RbTlV2O6 [Pm] | PBE+U | net magnetization: 0.00 Bohr magnetons per atom
Cr2Te3 [R-3] | r2SCAN+rVV10 | net magnetization: 0.03 Bohr magnetons per atom [lab value: Cr2Te3 (P-31c): net moment = 0.8 μB/atom (from magnetisation measurements)]
Co4Al3Si [R3] | LDA | net magnetization: 0.18 Bohr magnetons per atom
Gd2CoGa4Al4 [P4/mmm] | PBE | net magnetization: 1.25 Bohr magnetons per atom